compound  symmetry  system  functional  result  measured
Ga3P2Sb  Cm  -  r2SCAN  computed electronic band gap 0.4 eV  Ga3P2Sb (alloy, F-43m): band gap 1.7 eV (film, spectroscopic ellipsometry)
PtSiSb  Pbca  -  HSE06  computed widest gap in the density of states around EF 0.463 eV; computed E_gap (HOMO-LUMO) 0.463 eV  -
Ir5Mo4V  P4/mmm  -  r2SCAN+SOC  density of states N(E) averaged over approximately EF ± 0.2 eV 0.667 states/eV per atom  -
K6O2ClBr  Cmmm  He_i^{×}, 30-atom cell  r2SCAN  largest displacement of a host atom 0.503 Å  -
AlGa2P3(100) surface  C2  11.6 Å film  r2SCAN  EA 4.2 eV  -
In4P2AsSb  P3m1  (11-20) surface, 4.3 Å film  HISS  VBM depth below vacuum 6.0 eV  -
In2CuLa(110) surface  Cmcm  8.3 Å film  HISS  computed electronic band gap 0.0 eV  -
VCs2OF5(100) surface  I4mm  9.3 Å film  HSE06  EA 4.5 eV  -